Simulation summary

r2SCAN meta-GGA gives Fe₆AlSi (iron aluminum silicide) in P4/mmm a crystal density of 6.90 g/cm3, a formation energy ΔEcp relative to the most competing phases of 22 meV atom⁻¹, an E_coh per atom of 4.71 eV atom⁻¹ and a total density of states (TDOS) at EF of 0.62 per eV per atom.

r2SCAN+rVV10 gives BiSb₂Te₄ in R3̄m a crystal density of 6.96 g/cm3, a formation energy ΔEcp relative to the most competing phases of 78 meV atom⁻¹, an E_coh per atom of 2.69 eV atom⁻¹ and a total density of states (TDOS) at EF of 0.49 per eV per atom.

r2SCAN, against HSE06's band edges predicts that Zn_In in calcite-type indium(III) borate has an acceptor level position above Ev of 1.25 eV and a deepest defect level measured from the nearest band edge of 1.25 eV.

HSE06 hybrid DFT gives GdTa₃O₉ (gadolinium tantalum oxide) in Pnma a calculated smallest direct gap of 4.32 eV and a calculated electronic band gap Eg with SOC included of 4.28 eV.

r2SCAN+U gives a (001) slab of cupric molybdate-III an ionization energy of 8.67 eV.

the study of adsorption in BEEF-vdW (on RPBE's structures) predicts that a (001) slab of Ba₂Nb₅O₉ (barium niobium oxide) in P4/mmm has a Bayesian error estimate for the CO adsorption energy (BEEF-vdW) of 0.14 eV.

r2SCAN meta-GGA predicts that Ni₄₇Ge₁₆As in I4/mmm has a crystal density of 9.32 g/cm3, a formation energy ΔEcp relative to the most competing phases of 28 meV atom⁻¹, an E_coh per atom of 4.65 eV atom⁻¹ and a total density of states (TDOS) at EF of 0.35 per eV per atom.

r2SCAN+rVV10 predicts that PdTl2As in R3m has a crystal density of 9.63 g/cm3, a formation energy ΔEcp relative to the most competing phases of 39 meV atom⁻¹, an E_coh per atom of 3.22 eV atom⁻¹ and a total density of states (TDOS) at EF of 0.24 per eV per atom.

r2SCAN meta-GGA gives BaCaTi₂O₆ (barium calcium titanium oxide) in Fm3̄m a V/N of 12.1 Å³ per atom.

PBE0 gives Ba₃La₈BiF₃₂ (barium lanthanum bismuth fluoride) in P1 a crystal density of 5.96 g/cm3 and a formation energy ΔEcp relative to the most competing phases of 55 meV atom⁻¹.

r2SCAN meta-GGA gives a (001) slab of NdNiRu intermetallic in Imma a workfunction of 3.17 eV.

r2SCAN meta-GGA predicts that Sr2Ti6O13 in C2/m has a B0 of 140 GPa.

DFT (PBEsol) predicts that a (103) slab of YRh₂Ge₂ (yttrium rhodium germanide) in I4/mmm has a surface energy of 1.44 J m-2.

r2SCAN meta-GGA gives DyMo₄Tc₂Se₈ (dysprosium molybdenum technetium selenide) in P1̄ a crystal density of 7.50 g/cm3, a formation energy ΔEcp relative to the most competing phases of 63 meV atom⁻¹ and a total density of states (TDOS) at EF of 0.49 per eV per atom.

r2SCAN meta-GGA gives Brᵢ in inverse spinel dizinc stannate in Imma (remark: may include the filling of a band, with the framework broken) an interstitial bromine binding energy of -5.06 eV.

r2SCAN meta-GGA gives neutral Va_Te in GeSiTe₃ in P2₁/c (tellurium chemical potential at its upper limit) an energy of formation of 0.82 eV.

r2SCAN meta-GGA gives ZrMn₆Ge₆ (zirconium manganese germanide) in P6/mmm a V/N of 14.1 Å³ per atom. In experiments on it, the volume is 14.27 Å³/atom (diffraction).

HSE06 hybrid DFT predicts that CdThMo3O12 in P63/m has a calculated smallest direct gap of 5.32 eV, a crystal density of 4.99 g/cm3 and a formation energy ΔEcp relative to the most competing phases of -7 meV atom⁻¹.

r2SCAN meta-GGA gives the (015) surface of RhPt2 in Immm a surface energy of 2.00 J m-2.

r2SCAN meta-GGA predicts that a (101̄0) slab of ScZrN₂ (scandium zirconium nitride) in P6₃/mmc has a surface energy of 1.78 J m-2.

r2SCAN meta-GGA predicts that Ti2InC in P63/mmc has a formation energy per atom of -0.80 eV atom⁻¹.

the study of doping limits (r2SCAN, against HSE06's band edges) predicts that MgAl₂SiN₄ in I4̄2m has an n-type Fermi-level pinning position below the conduction band edge of 0.00 eV, a p-type doping limit relative to the valence band maximum of 1.95 eV and a doping limit (lesser of n-type and p-type) of 0.00 eV.

r2SCAN meta-GGA predicts that a (001) slab of scheelite-type calcium selenate has a surface energy of 0.50 J m-2.

r2SCAN meta-GGA gives Ba₁₈Sr₃₅ZnO₅₄ (barium strontium zinc oxide) in P1 a V/N of 18.4 Å³ per atom.

r2SCAN+rVV10 gives HgTl₆ intermetallic in R3̄ a crystal density of 12.02 g/cm3, a formation energy ΔEcp relative to the most competing phases of 27 meV atom⁻¹, an E_coh per atom of 2.10 eV atom⁻¹ and a total density of states (TDOS) at EF of 0.52 per eV per atom.

r2SCAN meta-GGA gives a (114) slab of YMg₂Pd₅ intermetallic in I4/mmm a r²SCAN ΔE_ads(C) of 2.68 eV, a r2SCAN Ead(CH₃) of 0.54 eV and a r²SCAN adsorption energy difference ΔE_C − ΔE_CH₃ of 2.14 eV.

a search for surface states (r2SCAN) gives Cu₂CdSnTe₃S in Cm (face: (2 2 1)) (remark: a narrow gap among heavy atoms, without spin-orbit coupling) a calculated energy range of the band gap covered by surface states of 0.00 eV, a calculated intrusion of filled surface bands into the bulk gap of 0.00 eV and a calculated extent of unoccupied surface states into the band gap of 0.00 eV.

r2SCAN meta-GGA gives neutral Va_Ga in ScPdGa intermetallic in Pnma a change in total supercell magnetisation on introducing a vacancy of 0.00 μB.

r2SCAN meta-GGA predicts that Hf₃Sb (hafnium antimonide) in I4̄ has a V/N of 22.2 Å³ per atom.

r2SCAN, against HSE06's band edges predicts that Mo_Ga in InGa₃N₄ (indium gallium nitride) in Cm has a deepest defect level measured from the nearest band edge of 0.96 eV.

r2SCAN meta-GGA gives a (112) slab of TmNiIn₄ intermetallic in Cmcm (remark: on (112), S next to Ni and Tm, H to Tm) a r2SCAN E_act for H₂S_ads dissociation of 0.30 eV and a H₂S dissociation TS energy (r2SCAN) of -0.673 eV.

RPBE gives a (111) slab of GdIn₃ intermetallic in Pm3̄m a hydrogen adsorption energy calculated with the RPBE functional of 0.14 eV, a nitrogen adsorption energy calculated with the RPBE functional of -0.04 eV and a hydrogen adsorption energy minus nitrogen adsorption energy calculated with the RPBE functional of 0.18 eV.